{"compound": "hexagonal Zr5Zn", "space_group": "P-62m", "system": "under +2.25% shear between [1-100] and [11-20]", "method": "hybrid DFT (HSE06)", "remark": "without LO-TO splitting", "ω_max(Γ) [1/cm]": 206}
{"compound": "tetragonal BaSrCuO2Se", "space_group": "I4/mmm", "system": "biaxially strained by +0.5% in the (001) plane", "method": "r2SCAN+SOC", "mean atomic volume [Å³/atom]": 19.2}
{"compound": "wurtzite gallium(III) arsenide", "method": "Tersoff (force field)", "mean atomic volume [Å³/atom]": 22.6, "measured": "GaAs (F-43m): volume 22.59 Å³/atom (diffraction)"}
{"compound": "monoclinic Mg6NbV2Pb3", "space_group": "C2/m", "system": "lattice parameters set to Mg6Ti2NbPb3 values", "method": "vdW-DF-C09", "N(E) within ~0.4 eV of EF [states/eV per atom]": 0.704, "spin polarisation near the Fermi level [%]": 32.19, "largest single-site spin moment (m_max) [Bohr magnetons]": 2.489}
{"compound": "tetragonal LiAg3I4", "space_group": "I-42m", "method": "GFN1-xTB (tight binding)", "conduction-band effective mass [mₑ]": 0.37}
{"compound": "cubic Na4Br3F", "space_group": "Pm-3m", "method": "DFT (PBEsol)", "mean clamped-ion dielectric constant": 2.672, "directionally averaged long-wavelength refractive index": 1.635, "birefringence (ne − no)": 0.000}
{"compound": "C40 vanadium disilicide", "space_group": "P6222", "system": "biaxially strained by +2% in the (11-20) plane", "method": "DFT (r2SCAN)", "remark": "without LO-TO splitting", "ω_max(Γ) [1/cm]": 398}
{"compound": "triclinic GaAsSSe3", "space_group": "P1", "method": "TM", "remark": "doubtful", "hole effective mass (harmonic mean over directions) [mₑ]": 0.444}
{"compound": "AgAlSeTe", "space_group": "Cc", "method": "DFT (PBEsol)", "formation energy from the elements [eV atom⁻¹]": -0.42}
{"compound": "tetragonal Sc3Ru2Si", "space_group": "P4/mmm", "method": "DFT (PBEsol)", "N(E) within ~0.2 eV of EF [states/eV per atom]": 0.368, "Voigt–Reuss–Hill shear modulus [GPa]": 66.48, "Hill Young's modulus EH [GPa]": 171.9, "C11 [GPa]": 221.1, "C12 [GPa]": 105.5, "C13 [GPa]": 93.64}
{"compound": "B2 iron monosilicide", "system": "+3% biaxial strain in (001), no Poisson relaxation", "method": "DFT (PBEsol)", "remark": "doubtful", "N(E) within ~0.2 eV of EF [states/eV per atom]": 0.380, "average vF [10⁵ m/s]": 1.749}
{"compound": "InTaTe4", "space_group": "P2/c", "method": "MS-B86bl", "N(E) within ~0.4 eV of EF [states/eV per atom]": 0.457}
{"compound": "tetragonal RbCl2F", "space_group": "P4/mmm", "system": "uniaxial [100] strain of +1%", "method": "DFT (r2SCAN)", "calculated minimum direct band gap [eV]": 2.779}
{"compound": "monoclinic Fe2RuCo3Ga6", "space_group": "C2/m", "method": "DFT (PBEsol)", "formation energy from the elements [eV atom⁻¹]": -0.27}
{"compound": "hexagonal Hf4RuAlC2", "space_group": "P-6m2", "method": "r2SCAN+SOC", "mean atomic volume [Å³/atom]": 15.8}
{"compound": "FeSi2", "space_group": "Fmmm", "method": "DFT (PBEsol)", "formation energy from the elements [eV atom⁻¹]": -0.42, "measured": "FeSi2 (beta-lebanite, Cmce): formation enthalpy -81.17 kJ/mol"}